According to SevenNet-0 (machine-learned potential), CoAl [Cm] (-1% biaxial strain in the (010) plane) (remark: doubtful: it relaxed to a cell whose proportions differ from the given one's by over 8%) has an average volume per atom of 12 A^3/atom. At the rev-vdW-DF2 level, HfSSe [P3m1] shows a calculated min. direct gap of 1.544 eV. According to PET-MAD-S 1.6 (machine-learned potential), NbTi₂Zr₂N₅ [C2/m] ((001)-plane biaxial strain: -1%) has an energy difference ΔE with respect to the unstrained lattice of 2.914 meV/atom and a mean in-plane stress σ_∥ (positive = tensile) of -4.390 GPa. At the DFT-PBE level, Co₅NaO₃F₅ [Cm] (-1.5% strain applied along the [010] axis) (remark: not the ground state) shows a largest atomic spin magnetic moment of 2.477 Bohr magnetons, an energy difference ΔE with respect to the unstrained lattice of 0.725 meV/atom and a tension-positive uniaxial stress of -1.302 GPa. According to MACE-MPA-0+D3(BJ) (machine-learned potential), trigonal selenium (+1% strain applied along the [11-20] axis) has an average volume per atom of 29 A^3/atom. As measured, unstrained Se (P3121) has a volume of 26.10 Å³/atom (diffraction). According to PET-OMat-S (machine-learned potential), Zn₃Cd₂MgO₆ [P3m1] has an elastic constant C44 of 29.78 GPa, a ν (Hill average) of 0.359, a longitudinal wave velocity of the polycrystalline aggregate of 5.321 km s⁻¹, a polycrystalline shear wave velocity of 2.493 km s⁻¹ and a Debye temperature (elastic) of 348.1 K. At the AM05 level, MnCo₂Fe₃ [P-3m1] ((10-10)-plane biaxial strain: +2%) shows a net magnetic moment μ of 2.2 Bohr magnetons per atom. According to DFT-PBEsol, AlGa₅P₆ [Cm] has a shortest Ga–X distance (X in the first shell) of 2.354 Å and a longest Ga–neighbour distance in the first coordination sphere of 2.357 Å. At the BLYP level, SnZrBa₂O₆ [Fm-3m] shows an average volume per atom of 16 A^3/atom. At the DFT-PBE level, AlBaSiH [P3m1] shows an average volume per atom of 21 A^3/atom. According to r2SCAN+D3(BJ), phosphorus (P) [Cmce] (remark: doubtful: it relaxed to a cell whose proportions differ from the given one's by over 8%) has an average volume per atom of 19 A^3/atom. Experiment gives P (Cmce) a volume of 19.03 Å³/atom (293 K, diffraction). At the DFT-r2SCAN level, VMnO₃ [R3c] (remark: doubtful: two programs disagree under PBEsol) shows an average volume per atom of 10 A^3/atom.